Calculated properties

* Cd2MgS3 (P3m1): PBEsol theoretical minimum direct band gap 1.444 eV
* Heusler AlCo2Nb (Fm-3m), (001) plane strained biaxially by +0.8%: HSE06 net magnetization 0.5 Bohr magnetons per atom; vs measured: unstrained AlCo2Nb (Fm-3m): saturation moment per atom = 0.3375 μB
* TaNbMn (Ima2): r²SCAN+rVV10 ΔH_f 0.1 eV atom⁻¹
* TaScO4 (C2/c): HSE03 average volume per atom 11 Å3/atom
* RhCoIr2Ba2B4 (C222): BEEF-vdW average volume per atom 17 Å3/atom
* GaTiSi (Cmcm), +2.4% biaxial strain in (001), no Poisson relaxation: SevenNet-0 (machine-learned potential) ΔE vs. the undeformed cell 13.54 meV/atom, mean biaxial stress (tension positive) 5.769 GPa
* AlNiRuMn (F-43m), uniaxial ε_[001] = +2.25%, ε_⊥ = 0: HSE06 (remark: without LO-TO splitting) highest Γ-point phonon frequency 294 cm-1
* V2BC (Amm2): rVV10 ΔH_f -0.5 eV atom⁻¹
* Zn4SnSe4Te (R3m): rVV10 theoretical minimum direct band gap 0.567 eV
* MoVTi2Si4 (Pmm2): WC average DOS within approximately ±0.2 eV of the Fermi level 0.575 states/eV per atom
* Al2CuPtAg2 (C2), keeping the Ir2PtCuAl2 lattice: AM05 theoretical energy gap 0.0 eV
* CuO (P4_2/mmc): r2SCAN C13 140.0 GPa, C33 381.5 GPa, C44 7.67 GPa, Poisson's ratio ν_H in the Hill approximation 0.436; vs measured: CuO (C2/c): Poisson's ratio = 0.31 (polycrystal, measured elastic data extrapolated to full density)
* Zr2Hf2C (P-3m1): PBEsol average volume per atom 19 Å3/atom
* TiK2Br4Cl2 (I4/mmm): optB88-vdW (remark: without LO-TO splitting) highest Γ-point phonon frequency 354 cm-1
* Pd2PtSc (P4/mmm), under 15 GPa: mBEEF theoretical energy gap 0.0 eV
* Rb4CsCl5 (Immm): PBEsol bulk elastic modulus 16 GPa